| Formula | Space group | Theory | Result | measured |
|---|---|---|---|---|
| PrMn2Si2 | I4/mmm, tetragonal | DFT (PBE) | volume 16.8 Å³/atom | volume 17.05 Å³/atom (diffraction) |
| U3CuSb5 | P6_3/mcm, hexagonal | r2SCAN+rVV10 | net magnetic moment 0.25 μB/atom | - |
| Y2Pt3Zn | P63/mmc | DFT (r2SCAN) | formation energy -1.12 eV/atom | - |
| CoWO4·H2O | C2/m, monoclinic | r2SCAN+U | volume 11.2 Å³/atom | - |
| Rb2Ag3InTe4 | P4_2/mcm, tetragonal | hybrid DFT (HSE06) | calculated least direct gap 1.36 eV | - |
| NaTaO2 | P-6m2, hexagonal | the learned potential PET-MAD, at its own relaxed structure and not DFT's | volume, as a learned potential alone relaxes it 10.92 Å³ per atom; formation energy, as a learned potential alone relaxes it -2.471 eV per atom; energy above rivals, as a learned potential alone relaxes it 9 meV per atom | - |
| Ta4RuC3 | R-3m, rhombohedral | DFT (r2SCAN) | net magnetic moment 0.00 μB/atom | - |
| chalcopyrite CuGaS2 | I-42d, tetragonal | DFT (r2SCAN) | density 4.41 g/cm³; cohesive energy 3.87 eV/atom | density 4.35 g/cm³ (chalcopyrite) |
| TaW2N3 | P4/mmm | DFT (r2SCAN) | volume 11.8 Å³/atom | - |
| Sr4FeOS4 | R-3m, rhombohedral | DFT (r2SCAN) | density 3.82 g/cm³; energy above competing phases 78 meV/atom; cohesive energy 4.83 eV/atom | - |
| KNaO | P-43m, cubic | hybrid DFT (HSE06) | calculated band gap 3.35 eV | - |
| Fe2InSn3 | Fmm2, orthorhombic | DFT (PBE) | net magnetic moment 0.00 μB/atom | - |